First-principles data

| compound | space group | case | functional | remark | result | measured |
|---|---|---|---|---|---|---|
| Cd4ZnHgSe5Te | Cm | +1.5% uniaxial strain along [001] | DFT (r2SCAN) | - | strain energy per atom 0.784 meV per atom; applied uniaxial stress (σ > 0 for tension) 0.614 GPa | - |
| Ir2AgRu4 | Imm2 | at 6 GPa | DFT (r2SCAN) | - | electronic DOS in a window of about ±0.2 eV centered on the Fermi energy 0.933 states/eV per atom | - |
| ZnY2GeN4 | I-42m | - | hybrid DFT (HSE06) | - | calculated minimum direct band gap 2.904 eV | - |
| W2Pd3Pt3 | C222 | - | DFT (PBEsol) | - | elastic Debye temperature θD 354.5 K | - |
| diamond-cubic Ge | Fd-3m | - | MS2 | - | cell volume per atom 22.8 Å^3/atom | volume = 22.64 Å³/atom (298 K, diffraction) |
| In2SnSe3 | P2_1/m | - | r2SCAN+rVV10 | - | ρ 6.195 g/cm3; average distance from each atom to its closest neighbor 2.869 Å; lattice parameter a 7.147 Å; lattice constant b 4.150 Å; c-axis lattice parameter 10.58 Å; β (conventional cell) 90.26 ° | - |
| ZrIn2Ga | I4/mmm | - | PET-OMat-S (machine-learned potential) | - | VRH shear modulus G 56.79 GPa; isotropic Young's modulus in the Voigt–Reuss–Hill (VRH) scheme 139.4 GPa; elastic stiffness constant C11 147.2 GPa; elastic stiffness constant C12 79.72 GPa; elastic stiffness constant C13 37.44 GPa; elastic stiffness constant C33 164.1 GPa | - |
| LiSbO2 | P2_1/m | - | rev-vdW-DF2 | - | directionally averaged hole effective mass (harmonic mean) 1.085 m_e; VRH shear modulus G 14.73 GPa; isotropic Young's modulus in the Voigt–Reuss–Hill (VRH) scheme 36.72 GPa; VRH Poisson's ratio 0.246; longitudinal wave velocity of the polycrystalline aggregate 3.080 km s⁻¹ | - |
| Cr5W2 | I4/mmm | - | DFT (PBEsol) | - | cell volume per atom 12.6 Å^3/atom | - |
| Mg3Mn3Se2Te4 | P3m1 | - | MACE-MPA-0 (machine-learned potential) | - | VRH shear modulus G 11.95 GPa; isotropic Young's modulus in the Voigt–Reuss–Hill (VRH) scheme 32.39 GPa; elastic stiffness constant C11 53.85 GPa; elastic stiffness constant C12 29.58 GPa; elastic stiffness constant C13 26.45 GPa; elastic stiffness constant C33 64.43 GPa | - |
| Mn6Fe3Co2Ni | Cm | +1% biaxial strain in the (001) plane | HSEsol | - | electronic DOS in a window of about ±0.4 eV centered on the Fermi energy 0.828 states/eV per atom | - |
| MgZn3Te4 | P-4m2 | - | PET-OMat-S (machine-learned potential) | - | cell volume per atom 30.8 Å^3/atom | - |
| VNiSi | Pnma | +2.4% uniaxial strain along [001], other dimensions held | DFT (r2SCAN) | - | electronic DOS in a window of about ±0.4 eV centered on the Fermi energy 0.735 states/eV per atom; strain energy per atom 7.010 meV per atom; applied uniaxial stress (σ > 0 for tension) 7.697 GPa | - |
| SrSnO3 | Imma | -1% biaxial strain in the (100) plane | DFT (r2SCAN) | doubtful | directionally averaged hole effective mass (harmonic mean) 1.652 m_e | - |
| Mg2Al2Se5 | P-3m1 | - | DFT (LDA) | - | directionally averaged hole effective mass (harmonic mean) 0.583 m_e | - |
| CSe2 | P4_2/mnm | - | PBEsol+D3 | - | cell volume per atom 27.7 Å^3/atom | - |